Calculated properties

B2NP (Amm2, orthorhombic), under 2 GPa by HSE06@PBE -> calculated direct gap Eg,dir 1.697 eV
InB3N4 (Pmm2, orthorhombic) by LAK -> calculated direct gap Eg,dir 0.750 eV
ordered Mg0.5Zn0.5O (Cm, monoclinic), uniaxially strained by +1.5% along [010] by BLYP -> calculated direct gap Eg,dir 2.050 eV; vs lab value: Mg0.5Zn0.5O (alloy, P63mc): band gap = 4.5 eV (film)
Zn2SiO4 phase II, (001)-plane biaxial strain: -3% by HSE06@PBE -> calculated direct gap Eg,dir 4.610 eV; vs lab value: unstrained Zn2SiO4 (willemite, R-3): band gap = 5.4 eV
ordered In0.5Al0.5Sb (R3m, rhombohedral), uniaxially strained by -2% along [0001] by HSE06@PBE -> calculated direct gap Eg,dir 0.873 eV
Y2O3 (R-3c, rhombohedral), in the In2O3 lattice by DFT (PBEsol) -> calculated direct gap Eg,dir 4.989 eV; vs lab value: unstrained Y2O3 (Ia-3): band gap = 5.6 eV (approximate)
β-Hg2MoO4 (P2_1/c, monoclinic) by HSE06@PBE -> calculated direct gap Eg,dir 2.912 eV
ceria (CeO2) (Fm-3m, cubic), (001)-plane biaxial strain: +1% by DFT (r2SCAN) -> calculated direct gap Eg,dir 2.270 eV; vs lab value: unstrained CeO2 (cubic fluorite, Fm-3m): smallest direct gap = 3.27 eV (powder, UV-vis absorption)
rock-salt AgBr (Fm-3m), at 3 GPa by LAK -> calculated direct gap Eg,dir 3.536 eV; vs lab value: AgBr (phase not stated) at ambient pressure: smallest direct gap = 4.44 eV (4.2 K, exciton peak plus binding energy, optical absorption)
Ba2SnTiO6 (P4/mmm, tetragonal) by PBE0 -> calculated direct gap Eg,dir 4.271 eV
SbI3, sheet, +1.6% biaxial strain in its plane by HSE06@PBE -> calculated direct gap Eg,dir 3.001 eV
LaScO3 (P3m1, trigonal), under 4.5 GPa by TPSS -> calculated direct gap Eg,dir 4.084 eV; vs lab value: LaScO3 (Pnma) at ambient pressure: band gap = 6.0 eV (onset of optical conductivity)